At the r2SCAN+rVV10 level, the (103) surface of AgCuZnGeTe4 (I-4) shows a surface energy σ of 0.5 J/m2. At the Boltzmann equation in r2SCAN+rVV10, with P's mass set to 74.9 level, triclinic As2 Ca1 P1 (P-1) (temperature: 300, mass of: P, mass: 74.9) (remark: without scattering by electrons) shows a r2SCAN Boltzmann-transport lattice thermal conductivity κ_lat at 300 K, averaged over x, y and z, with the mass of one element artificially changed of 3.33 W m⁻¹ K⁻¹, a lattice thermal conductivity along the most conductive direction at 300 K (BTE, r2SCAN, atomic mass of one element changed) of 4.44 W m⁻¹ K⁻¹, a lattice thermal conductivity along the least conductive direction at 300 K (BTE, r2SCAN, one element's atomic mass modified) of 2.46 W m⁻¹ K⁻¹, a lattice thermal conductivity anisotropy κ_max/κ_min at 300 K with one element's mass changed (BTE, r2SCAN) of 1.81, a direction-averaged κL at 300 K without isotope scattering (r2SCAN phonon BTE, modified atomic mass for one element) of 3.34 W m⁻¹ K⁻¹ and a κL along a at 300 K (BTE, r2SCAN, one element's mass modified) of 2.63 W m⁻¹ K⁻¹. At the r²SCAN level, tetragonal B1 Cu1 Hg2 S4 (I-4) shows a formation energy per atom of -0.3 eV atom⁻¹. At the derived from AMSET without the carriers' screening of phonons (r2SCAN's bands fitted to HSE06's, with spin-orbit coupling), and from the phonons' Boltzmann equation (r2SCAN) level, AgMg2GaS4 (I-42m) shows a maximum p-type thermoelectric figure of merit at 600 K (κL scaled from 300 K) of 0.19. At the r2SCAN+rVV10 level, a (101)-oriented surface of chalcopyrite LiInSe2 (I-42d) shows a surface energy σ of 0.6 J/m2. According to phonons alone in PBEsol, at 300 K, rhombohedral Ca3 K1 Pd8 (R3m) has an electron MFP at 300 K of 10.5 nm. According to r²SCAN, Ti8SnSi7 (P-1) has a B0 of 145 GPa. According to perturbation theory (r2SCAN), Rb4CdCl6 (R-3c) has a high-frequency dielectric constant used as input to AMSET of 2.5. According to G0W0 from PBEsol, AgBiTe2 (R-3m) (start: PBEsol) has a τe at 2 eV (G₀W₀, PBEsol starting point) of 15.1 fs, an inelastic mean free path λ for electrons at 2 eV from one-shot GW with a PBEsol starting point of 11.8 nm, a PBEsol+G0W0 quasiparticle lifetime of holes 2 eV below the Fermi level of 12.1 fs, a hot-hole inelastic scattering length at 2 eV by G0W0 starting from PBEsol of 8.2 nm and an inelastic mean free path λ for electrons at 5 eV from one-shot GW with a PBEsol starting point of 2.2 nm. According to GGA-PBEsol, HgBi2 (P-3m1) has a formation energy per atom of 0.0 eV atom⁻¹. According to r²SCAN, the (010) surface of MnPd3Ge2 (Pmc21) has a surface energy σ of 1.2 J/m2. Experimentally, Ba1 O3 Te1 (P21/m) has a highest zone-centre phonon of 750 cm⁻¹ (infrared absorption). At the HSE level, monoclinic Ba1 O3 Te1 (P21/m) (remark: without LO-TO splitting) shows a maximum zone-center phonon frequency (no LO-TO splitting) of 769 cm⁻¹. At the HSE level, monoclinic Ca1 O12 Sr3 Ti4 (Pm) shows a volume of 12 Å³ per atom. According to r²SCAN, hexagonal Co3 Ga1 Ge2 (P6/mmm) has a lowest mode Grüneisen parameter among Γ-point phonons above 50 cm⁻¹ of -0.12, a mode Grüneisen parameter γi for the highest zone-centre optical mode of 1.84, a slope of wavenumber versus pressure for the highest mode at the Brillouin zone centre of 4.34 cm⁻¹ per GPa, a maximum zone-center phonon frequency without the nonanalytic correction of 343 cm⁻¹, a pressure-induced shift rate of the highest-frequency Raman peak of 1.81 cm⁻¹ per GPa and a bulk modulus K under hydrostatic loading of 145 GPa. According to r2SCAN, on the structure from r2SCAN0, FeSi-type RuSi (P213) has an electronic contribution to the dielectric constant (r2SCAN) of 34.06. According to perturbation theory (r2SCAN), tetragonal Ag2 Ge1 Mg1 Se4 (I-4) has a high-frequency dielectric constant used as input to AMSET of 7.1. According to r²SCAN, a (10-11)-oriented surface of rhombohedral Ga2 O6 Sr3 (R-3m) has a surface energy σ of 0.9 J/m2. At the r2SCAN+rVV10 level, Mg2Cd3Se5 (Cmc21) (temperature: 300) shows a c-axis phonon thermal conductivity κph at T = 300 K (Boltzmann transport equation, r²SCAN meta-GGA) of 3.89 W m⁻¹ K⁻¹. According to r2SCAN+rVV10 with the gap of HSE06, with independent particles, defect chalcopyrite ZnIn2Te4 has a largest principal static electronic refractive index n(0) of 2.95 and a WDD single-effective-oscillator energy Eo of 4.0 eV. At the r2SCAN+D4 level, BiScS3 (P21/m) shows a highest directional κL at 300 K (r2SCAN+vdW) of 6.8 W m⁻¹ K⁻¹. According to r²SCAN, tetragonal Hf1 N4 Y4 (I4/m) has a calculated Eg of 0.0 eV. According to HSE, tetragonal La1 O8 V2 Y1 (I-4m2) has a formation energy per atom of -3.1 eV atom⁻¹. At the phonons at Γ and the response to a field (r2SCAN) level, wurtzite-stannite Cu2HgGeS4 (Pmn21) (temperature: 300, bands: hse06, carriers: holes, doping: 19) shows a relative permittivity εr (static, AMSET input) of 14.1 and an effective polar-optical-phonon (POP) energy of 20 meV. At the r²SCAN level, cubic Ba3 In4 Pt4 (I-43m) shows a B0 of 65 GPa.